orthorhombic Ag2SiS3 [#36], gap: HSE06, wavelength: 589, thickness: 500
functional: an independent-particle absorption spectrum (r²SCAN, shifted to HSE06's gap)
computed optical absorption edge minus bandgap: 0.50 eV
index of refraction at 589 nm: 2.59
birefringence value (Δn) at λ = 589 nm: 0.049

tetragonal Ga2GeSe [#122], gap: HSE06, wavelength: 589, thickness: 500
functional: an independent-particle absorption spectrum (r²SCAN+rVV10, shifted to HSE06's gap)
computed optical absorption edge minus bandgap: 0.05 eV
index of refraction at 589 nm: 4.14
birefringence value (Δn) at λ = 589 nm: 0.323

trigonal Sr2TeF2 [#164], gap: HSE06, wavelength: 589, thickness: 500
functional: an independent-particle absorption spectrum (r²SCAN, shifted to HSE06's gap)
computed optical absorption edge minus bandgap: 1.12 eV
index of refraction at 589 nm: 2.02
birefringence value (Δn) at λ = 589 nm: 0.058

orthorhombic Al4SiC4 [#62], gap: HSE06, wavelength: 589, thickness: 500
functional: an independent-particle absorption spectrum (r²SCAN, shifted to HSE06's gap)
computed optical absorption edge minus bandgap: 1.45 eV
index of refraction at 589 nm: 2.71
birefringence value (Δn) at λ = 589 nm: 0.209

elpasolite cesium sodium yttrium fluoride [#225], gap: HSE06, wavelength: 193, thickness: 500
functional: an independent-particle absorption spectrum (r²SCAN+rVV10, shifted to HSE06's gap)
computed optical absorption edge minus bandgap: 0.03 eV
index of refraction at 193 nm: 1.61
birefringence value (Δn) at λ = 193 nm: 0.000

CaVO2 [R-3m], gap: HSE06, wavelength: 589, thickness: 500
functional: an independent-particle absorption spectrum (r²SCAN+U, shifted to HSE06's gap)
computed optical absorption edge minus bandgap: 0.08 eV
index of refraction at 589 nm: 2.21
birefringence value (Δn) at λ = 589 nm: 0.104

wolframite-type magnesium tungstate, gap: HSE06, wavelength: 589, thickness: 500
functional: an independent-particle absorption spectrum (r²SCAN+U, shifted to HSE06's gap)
computed optical absorption edge minus bandgap: 0.07 eV
index of refraction at 589 nm: 2.14
birefringence value (Δn) at λ = 589 nm: 0.111
measured: refractive index = 2.0478 (at 633 nm, middle principal value, prism coupler)

La3Al5O12 garnet, gap: HSE06, wavelength: 589, thickness: 500
functional: an independent-particle absorption spectrum (r²SCAN, shifted to HSE06's gap)
computed optical absorption edge minus bandgap: 0.71 eV
index of refraction at 589 nm: 1.86
birefringence value (Δn) at λ = 589 nm: 0.000

orthorhombic MgV2O5 [#63], gap: own, wavelength: 589, thickness: 500
functional: r²SCAN+U
computed optical absorption edge minus bandgap: 0.17 eV
computed Kane energy EP of the lowest direct interband transition: 0.00 eV
index of refraction at 589 nm: 2.14
birefringence value (Δn) at λ = 589 nm: 0.245

cubic Rb2LiSbCl6 [#225], gap: G0W0, wavelength: 589, thickness: 500
functional: an independent-particle absorption spectrum (r²SCAN, shifted to G0W0's gap)
computed optical absorption edge minus bandgap: 0.39 eV
index of refraction at 589 nm: 1.81
birefringence value (Δn) at λ = 589 nm: 0.000